DFT results

GGA-PBE gives a (10-10)-oriented slab of InP (indium(III) phosphide) (about 10 Å thick, with As for the outermost P) an E_vac − E_F of 5.14 eV. BLYP gives orthorhombic PtPdGe2 (010) (space group Pmc21, No. 26) (6.1 Å film) an E_vac − E_F of 4.42 eV. GGA-PBE predicts that the (10-10) surface of L11 PtCu (space group R-3m) (4.7 Å film) has an E_vac − E_F of 5.26 eV. GGA-PBEsol gives hexagonal GST-124 (10-11) (11.2 Å film) an E_vac − E_F of 4.85 eV. GGA-PBEsol gives orthorhombic TiTaGe2Si2 (110) (space group F222, No. 22) (6.3 Å film) an E_vac − E_F of 4.66 eV. revPBE gives rhombohedral VNiF (11-20) (space group R3m, No. 160) (6.6 Å film) an E_vac − E_F of 3.76 eV. GGA-PBEsol predicts that orthorhombic MgPb (100) (space group Pmma, No. 51) (13.3 Å film) has an E_vac − E_F of 3.83 eV. GGA-PBE predicts that the (100) face of tetragonal CaN2 (calcium pernitride) (space group I4/mmm, No. 139) (3.6 Å film) has an E_vac − E_F of 2.85 eV. GGA-PBE gives the (11-20) face of hexagonal CrP (chromium monophosphide) (space group P63/mmc, No. 194) (6.0 Å film) (remark: doubtful) an E_vac − E_F of 4.57 eV. GGA-PBEsol predicts that tetragonal Na2FeCdAs2 (001) (space group P-4m2, No. 115) (21.6 Å film) has an E_vac − E_F of 2.35 eV. r²SCAN gives hexagonal W2MoN3 (10-10) (space group P-62m, No. 189) (17.2 Å film) an E_vac − E_F of 4.64 eV. GGA-PBE gives a (10-10) film of BaTaS3 (about 12 Å thick) an E_vac − E_F of 3.05 eV. GGA-PBE predicts that the (100) surface of TiNiSi2 (space group Pmn21) (7.6 Å film) has an E_vac − E_F of 4.29 eV. r²SCAN gives tetragonal RhPb2 (101) (space group I4/mcm, No. 140) (8.8 Å film) an E_vac − E_F of 4.04 eV. DFT-LDA gives the (10-10) face of hexagonal CuSe (copper monoselenide) (space group P63/mmc, No. 194) (10.1 Å film) an E_vac − E_F of 5.70 eV. GGA-PBEsol gives the (11-20) face of rhombohedral Ca2N (calcium subnitride) (space group R-3m, No. 166) (5.3 Å film) an E_vac − E_F of 2.43 eV. As measured, Ca2N (R-3m) has a work function of 3.5 eV (photoemission). GGA-PBE gives monoclinic BaSrRh4Ge4 (010) (space group C2/m, No. 12) (6.3 Å film) an E_vac − E_F of 3.58 eV. GGA-PBE gives the (10-10) face of nickeline (nickel monoarsenide) (12.7 Å film) an E_vac − E_F of 4.86 eV. revTPSS predicts that the (0001) surface of Rh2O3 (space group R-3c) (4.7 Å film) has an E_vac − E_F of 5.05 eV. GGA-PBE predicts that trigonal HfZrCN (11-20) (space group P3m1, No. 156) (4.8 Å film) has an E_vac − E_F of 3.38 eV. optB88-vdW gives a (001)-oriented slab of TaC (tantalum monocarbide) (about 11 Å thick) an E_vac − E_F of 3.89 eV. GGA-PBE gives the (100) surface of LiAl3 (space group I4/mmm) (10.1 Å film) an E_vac − E_F of 4.04 eV. PW91 predicts that WC-type molybdenum mononitride (11-20) (8.6 Å film) has an E_vac − E_F of 4.36 eV. Measurements on MoN (phase not stated) find a work function of 5.33 eV (capacitor top electrode material). PBE+D3(BJ) predicts that a nanosheet of monoclinic ZrSnS2Se2 (space group Pm, No. 6) (2 layers) (remark: doubtful) has an E_vac − E_F of 6.01 eV. DFT-LDA predicts that Cu3Ti-type Cu3Sn (100) (8.4 Å film) has an E_vac − E_F of 4.90 eV. r²SCAN predicts that trigonal NbWCN (11-20) (space group P3m1, No. 156) (5.8 Å film) has an E_vac − E_F of 4.34 eV. GGA-PBEsol predicts that tetragonal ordered Zr0.5Ti0.5N (110) (space group P4/mmm, No. 123) (11.1 Å film) has an E_vac − E_F of 2.54 eV. r²SCAN predicts that a (010)-oriented slab of CoNiSi2 (about 12 Å thick (on the ordered crystal's own axes), with Pt for the outermost Co) has an E_vac − E_F of 4.62 eV. GGA-PBEsol gives face-centered cubic elemental silver (001) (12.2 Å film) an E_vac − E_F of 4.35 eV. Experiment gives the (001) surface of Ag (Fm-3m) a work function of 4.64 eV (fcc, single crystal, (001) face). GGA-PBE predicts that a (111)-oriented slab of Fe3Pt (about 9 Å thick, with Ni for the outermost Fe) has an E_vac − E_F of 4.94 eV. rVV10 gives tetragonal ordered RuGe0.5Si0.5 (110) (space group P4/mmm, No. 123) (8.3 Å film) an E_vac − E_F of 5.00 eV. PW91 predicts that the (111) surface of α′-Ag3In (space group Pm-3m) (9.8 Å film) has an E_vac − E_F of 4.41 eV.